Computed values

Q: What does MACE-MPA-0 (machine-learned potential) give for CaAsH (R3m)?
A: The volume is 19.7 Å³/atom.

Q: What does HSE give for LaAg2In2 (I4/mmm, tetragonal)?
A: The computed band gap is 0.00 eV.

Q: What does GGA-PBEsol give for ordered AlP0.5Sb0.5 (R-3m, rhombohedral)?
A: The energy of formation is -0.16 eV/atom.

Q: What does GGA-PBEsol give for ordered BaMo0.5W0.5O4 (I-4, tetragonal) (superlattice with 1/1 periodicity)?
A: The energy of formation is -2.63 eV/atom.

Q: What does r²SCAN give for ordered Pd2Al1.5Ga1.5 (P2/c, monoclinic) (superlattice with 2/2 periodicity)?
A: The density is 7.423 g/cm³, the mean distance to the nearest neighbour is 2.529 Å, the lattice constant a is 5.187 Å, the lattice constant b is 8.450 Å, the lattice constant c is 7.306 Å and the β of the conventional cell is 90.02 °.

Task: estimate the WC result for D03 Fe3Ga (Fm-3m).
Answer: density of states within about 0.4 eV of the Fermi level 1.004 states/eV per atom, spin polarisation near the Fermi level -25.51 % and largest spin moment on one atom 2.357 μB
Experiment gives it an ordered moment of 2.5 μB (for Fe).

Task: estimate the HSE result for FeAuGa2 (Pmma, orthorhombic).
Answer: density of states within about 0.4 eV of the Fermi level 0.276 states/eV per atom, spin polarisation near the Fermi level -10.70 % and largest spin moment on one atom 2.651 μB

Q: What does TPSS give for A-type Lu2O3?
A: The mean electron mass is 0.29 m_e.

Task: estimate the TPSS result for bcc Mo.
Answer: density of states within about 0.4 eV of the Fermi level 0.662 states/eV per atom

Task: estimate the r²SCAN result for ordered MoAs0.5P0.5 (Pmm2, orthorhombic) (superlattice with 1/1 periodicity).
Answer: volume 15.3 Å³/atom

Q: What does EV93 give for LaCoBi2 (P4/nmm, tetragonal)?
A: The density of states within about 0.4 eV of the Fermi level is 0.637 states/eV per atom, the spin polarisation near the Fermi level is -13.17 % and the largest spin moment on one atom is 1.110 μB.

Q: What does GGA-PBEsol give for NaCuZrS3 (Cmcm, orthorhombic)?
A: The volume is 18.9 Å³/atom.

Task: estimate the GGA-PBEsol result for ordered Ca2Pt2Zn0.5Cd0.5 (Pmmm, orthorhombic) (superlattice with 1/1 periodicity).
Answer: density of states within about 0.4 eV of the Fermi level 0.390 states/eV per atom

Task: estimate the r²SCAN+D3(BJ) result for SnGeSe4 (P2221) (2 + 2 superlattice) (remark: doubtful: it includes the strain energy of another functional's geometry).
Answer: energy of formation -0.33 eV/atom

Q: What does GGA-PBEsol give for RhCo4 (I4/m, tetragonal)?
A: The net moment is 1.49 μB/atom.

Q: What does optB86b-vdW give for ordered Cr2Mn3Al0.5In0.5 (P4/mmm, tetragonal) (superlattice with 1/1 periodicity)?
A: The volume is 11.8 Å³/atom.

Q: What does GGA-PBEsol give for K2AlRhSeS3 (Cm, monoclinic) (superlattice with 1/1 periodicity)?
A: The energy of formation is -1.00 eV/atom.

Task: estimate the HSE result for NbPd (P4/nmm, tetragonal).
Answer: volume 16.4 Å³/atom

Task: estimate the WC result for Sc3TiNiPt (P4/mmm, tetragonal) (superlattice with 1/1 periodicity).
Answer: net moment 0.00 μB/atom

Task: estimate the HISS result for HgZn2SeTe2 (C222, orthorhombic).
Answer: volume 25.6 Å³/atom

Task: estimate the BLYP result for MgAlY6C2 (P4/mmm, tetragonal) (superlattice with 1/1 periodicity).
Answer: computed band gap 0.00 eV

Task: estimate the r²SCAN result for half-Heusler YbPdSb.
Answer: bulk modulus 83 GPa

Task: estimate the GGA-PBEsol result for CdZn5S6 (R3).
Answer: energy of formation -0.79 eV/atom

Task: estimate the AK13 result for BaGaSb (P3m1, trigonal).
Answer: hole mass (harmonic mean over directions) 0.359 m_e

Task: estimate the PET-OMat-S (machine-learned potential) result for YAuCd (P4/mmm, tetragonal).
Answer: elastic constant C44 21.80 GPa, highest zone-centre vibration of the computed cell 174.9 cm⁻¹, Poisson's ratio (Hill average) 0.362, longitudinal speed of sound in a polycrystal 3.262 km/s, transverse speed of sound in a polycrystal 1.516 km/s and elastic Debye temperature 179.2 K

Task: estimate the r²SCAN+D3(BJ) result for a two-dimensional structure of SiS2 (2L, θ = 0°, S aligned over a deeper S atom).
Answer: ionization energy 6.73 eV

Task: estimate the HSE result for a two-dimensional structure of SnZnS2 (two stacked monolayers, same orientation, sulfur over hollow sites) (remark: doubtful).
Answer: work function 3.16 eV

Q: What does r²SCAN give for ordered Hf0.5Zr0.5TiIr (Imm2, orthorhombic) (superlattice with 1/1 periodicity)?
A: The mean distance from Hf to its 16 nearest neighbours is 3.134 Å.

Task: estimate the HISS result for HfFeAg4 (F-43m, cubic).
Answer: density of states within about 0.4 eV of the Fermi level 0.587 states/eV per atom, spin polarisation near the Fermi level -27.04 % and largest spin moment on one atom 3.359 μB

Task: estimate the MACE-MPA-0 (machine-learned potential) result for Cu4InSb (F-43m).
Answer: shear modulus (Hill average) 28.00 GPa, Young's modulus (Hill average) 75.60 GPa, elastic constant C11 107.1 GPa, elastic constant C12 72.39 GPa, elastic constant C44 38.57 GPa and Poisson's ratio (Hill average) 0.350

Q: What does r²SCAN+D4 give for Li2LaBiSe4 (P2/m, monoclinic) (remark: doubtful: it includes the strain energy of another functional's geometry)?
A: The energy of formation is -1.41 eV/atom.

Task: estimate the HSE result for ordered TaTeSe1.5S1.5 (C2, monoclinic) (superlattice with 2/2 periodicity).
Answer: density of states within about 0.4 eV of the Fermi level 0.210 states/eV per atom